{"compound": "PbHgSe2", "space_group": "P3m1", "method": "DFT-HSE06", "computed VBM–CBM gap [eV]": 1.01}
{"compound": "C7H12", "space_group": "P-1", "method": "HSE06+D3", "computed VBM–CBM gap [eV]": 4.39}
{"compound": "K6(O2)Br4", "space_group": "R-3c", "method": "DFT-HSE06", "computed VBM–CBM gap [eV]": 2.39}
{"compound": "InZr3N4", "space_group": "R-3m", "method": "DFT-r2SCAN", "computed VBM–CBM gap [eV]": 0.00}
{"compound": "copper chromium disulfide", "space_group": "P63mc", "method": "DFT-HSE06", "computed VBM–CBM gap [eV]": 1.59, "experiment": "CuCrS2 (R3m): band gap = 0.83 eV (nanostructure, UV-vis-NIR absorption)"}
{"compound": "CsAl(CN2)2", "space_group": "P4122", "method": "DFT-r2SCAN", "computed VBM–CBM gap [eV]": 4.45}
{"compound": "Ta9Ir8AuIn2Sn7", "space_group": "I-4m2", "method": "DFT-HSE06", "computed VBM–CBM gap [eV]": 1.36}
{"compound": "Zn2SnSiSb4", "space_group": "I-4", "method": "DFT-HSE06", "computed VBM–CBM gap [eV]": 0.92}
{"compound": "Ra8Hg4Sn3Bi", "space_group": "Pmm2", "method": "DFT-r2SCAN", "computed VBM–CBM gap [eV]": 0.00}
{"compound": "Y2Cu3Zn8Al6", "space_group": "R-3m", "method": "DFT-PBEsol", "computed VBM–CBM gap [eV]": 0.00}
{"compound": "CrZrV2O6", "space_group": "R3", "method": "DFT-r2SCAN", "computed VBM–CBM gap [eV]": 0.42}
{"compound": "AgAs6", "space_group": "R-3", "method": "DFT-r2SCAN", "computed VBM–CBM gap [eV]": 0.00}